Simulation summary

Calculations on C1b SnPtMn with DFT-PBE yield a lowest zone-center optical phonon frequency (negative if imaginary) of 153.9 cm-1.
Calculations on a 2D form of SnTiS4 (ε_biax = +3% in plane) with PBE+SOC yield a valence band maximum below the vacuum level of 6.60 eV.
Calculations on CsCl-type NiMn (+2.4% biaxial (110) strain at constant perpendicular cell length) with PBE+rVV10L (remark: not the ground state) yield a total magnetic moment per atom of 0.00 μB/atom.
With MACE-MPA-0 (machine-learned potential), we obtain for AlInN2 (Pmn21) (at p = 3 GPa) a lowest zone-center optical phonon frequency (negative if imaginary) of 97.42 cm-1.
Calculations on RuWO4 (Cmmm) (under biaxial strain of +2.4% in the (001) plane) with DFT-PBEsol yield a DOS within ~0.2 eV of E_F of 0.458 states/eV per atom.
Calculations on OsMgSr2O6 (Fm-3m) with DFT-PBE yield a DOS within ~0.2 eV of E_F of 0.356 states/eV per atom, a spin polarization near the Fermi level of 74.13 % and a highest spin magnetic moment among all atomic sites of 0.831 μ_B.
With DFT-PBEsol, we obtain for In2GaAlS6 (Cm) an a of 13.03 angstrom, a unit-cell edge length b of 3.657 angstrom, a c of 10.00 angstrom, a mass density of 3.951 g cm⁻³, a mean nearest-neighbour (NN) spacing of 2.390 angstrom and a conventional unit-cell parameter β of 113.8 degrees.
Calculations on NbBiLi2O6 (Amm2) (uniaxial [010] strain of +3%, laterally clamped) with B3LYP yield a computed minimum direct band gap of 2.208 eV.
Calculations on Sr2ZrNbO6 (P4/mmm) with DFT-PBE yield a formation enthalpy of -3.05 eV atom⁻¹.
With optB88-vdW, we obtain for CdMg2O3 (Immm) (+3% biaxial (001) strain at constant perpendicular cell length) a hole effective mass m_h* harmonically averaged over directions of 1.299 m0, an E_strained − E_unstrained of 19.92 meV atom⁻¹ and an avg. in-plane stress (+ = tension) of 8.978 GPa.
Calculations on Zn4Te3S (Cm) (P1 ordered phase, 46% dissimilar pairs) with PBE+D3(BJ) (remark: doubtful: it includes the strain energy of another functional's geometry) yield an energy relative to the Cm ordering of -9.616 meV atom⁻¹.
With DFT-PBE, we obtain for B20 NiSi (P213) a bulk elastic modulus of 180 GPa. Experimentally, it has a bulk modulus of 161 GPa (powder, diamond anvil cell XRD at room temperature).